[r²SCAN] ZrTiN2 (Fd-3m): atomic volume = 10.8 A^3/atom
[r2SCAN+U] trigonal LiInMo3O8 (P3m1): calculated lowest direct bandgap = 2.22 eV
[r2SCAN+rVV10] trigonal Pb5Bi2S8 (P-3m1): atomic volume = 26.1 A^3/atom
[r²SCAN] TbAgSe2 (P212121) (remark: 4f moments left out): net spin moment = 0.00 Bohr magnetons per atom
[r2SCAN+rVV10] orthorhombic CuBeF4 (Pnma) (remark: the magnetic order is undecided): net spin moment = 0.00 Bohr magnetons per atom
[G0W0 with spin-orbit coupling] tetragonal PbTeO3: calculated Eg = 4.04 eV
[DD-r2SCANH with spin-orbit coupling] SrNH (Pnma): calculated Eg = 3.97 eV
[r2SCAN+rVV10] monoclinic Ag2GaBSe4 (Pc): atomic volume = 21.7 A^3/atom
[r²SCAN] cubic K2SiF6: atomic volume = 14.4 A^3/atom; vs experiment: volume = 14.99 Å³/atom (diffraction)
[r2SCAN, for the best-conducting or the mean polarisation] tetragonal CsNbPt (P4/nmm) (remark: above a zero of ε1 at 1.64 eV that is too damped to count): lowest plasmon energy for the electric field along the most conductive direction or averaged over directions = 9.27 eV
[BEEF-vdW] hexagonal YbGaSn (P6_3/mmc): ΔHf = -0.46 eV atom⁻¹
[r2SCAN+rVV10] orthorhombic SrTe2Cl (Cmcm): spin polarization P of the electric current (P < 0 for minority spin) = 0.0 %, root mean square Fermi velocity = 17.18 10⁵ m/s, smallest principal value of the plasma frequency tensor = 0.10 eV, ρλ = 20.1 10⁻¹⁶ Ω m², best-axis resistivity scaling figure of merit ρ0 × λ = 13.3 10⁻¹⁶ Ω m², ωp (maximum over directions) = 7.98 eV
[r²SCAN] monoclinic KSi2N3 (Cc): CBM effective mass = 0.76 m_e
[r²SCAN] hexagonal CsCdF3 (P6_3/mmc): atomic volume = 20.6 A^3/atom
[DD-r2SCANH with spin-orbit coupling] triclinic NaLi3Zn2Cl8 (P1): DD-r²SCANH direct–fundamental gap difference Eg,dir − Eg = 0.00 eV
[a calculation of effective masses (r2SCAN on HSE06's structure, without spin-orbit coupling)] orthorhombic Li2SiO3 (Cmc2_1): smallest principal effective mass of holes = 2.25 m_e, mh* along the heaviest direction = 3.67 m_e, separation ΔE between the top valence band and the next lower band at the hole band edge = 0.00 eV, closest approach in energy of the next band to the lowest conduction band in the vicinity of the CBM = 3.45 eV, smallest energy separation to the next band among states near the valence band maximum = 0.00 eV
[HSE06] trigonal K3PtH6 (P-3m1): calculated Eg = 0.00 eV
[r²SCAN] Y3Ag2Al7 (R-3m): net spin moment = 0.00 Bohr magnetons per atom
[HSE06] orthorhombic Li2ZnGeS4 (Pmn2_1): calculated lowest direct bandgap = 3.43 eV, crystal density = 2.90 g/cm^3; vs experiment: Li2ZnGeS4 (α, orthorhombic): density = 2.922 g/cm³ (calculated from X-ray cell); Li2ZnGeS4 (β, monoclinic, Pc): band gap = 3.49 eV
[r²SCAN] Er4Mg3Mo (I4/mmm): crystal density = 6.99 g/cm^3, total density of states (TDOS) at EF = 0.951 per eV per atom
[HSE06] ZrTi(CN2)N2 (P3m1): calculated lowest direct bandgap = 3.02 eV
[r²SCAN] orthorhombic Th2O(PO4)2 (Cmce): atomic volume = 16.6 A^3/atom
[r2SCAN, from the optical spectrum] hexagonal Bi2Ti2Po2S3 (P-6m2), wavelength: 633, thickness: 10: Drude plasma frequency = 5.72 eV
[PET-OMAD, anharmonic (SCPH), static frequency at 300 K (on a structure that the potential relaxed and DFT didn't)] rhombohedral Ag2CaMgCl6 (R-3), temperature: 300: lowest static optical phonon frequency at Γ (SCPH, ML potential, 300 K) = 25 1/cm